{"compound": "Hf4WRu", "space_group": "P4/mmm", "method": "PBEsol", "volume [Å³ per atom]": 18}
{"compound": "hexagonal RbGaAsH", "space_group": "P63mc, No. 186", "method": "PBEsol", "volume [Å³ per atom]": 23}
{"compound": "NiGe2", "space_group": "Pnnm", "method": "r²SCAN+rVV10", "volume [Å³ per atom]": 15}
{"compound": "RbKCdO2", "space_group": "I4mm", "method": "HSE06", "volume [Å³ per atom]": 24}
{"compound": "tetragonal BaAg2SbAs", "space_group": "I4mm, No. 107", "system": "superlattice with 3/3 periodicity", "method": "MACE-MPA-0 (machine-learned potential)", "volume [Å³ per atom]": 26}
{"compound": "orthorhombic ZnHg2TeSe2", "space_group": "Cmc21, No. 36", "method": "SG4", "volume [Å³ per atom]": 28}
{"compound": "tetragonal Cs2AgF5", "space_group": "P4/mmm, No. 123", "method": "r²SCAN", "volume [Å³ per atom]": 22}
{"compound": "PtGe2", "space_group": "Pnnm", "method": "r²SCAN", "volume [Å³ per atom]": 18, "lab value": "volume = 17.39 Å³/atom (diffraction)"}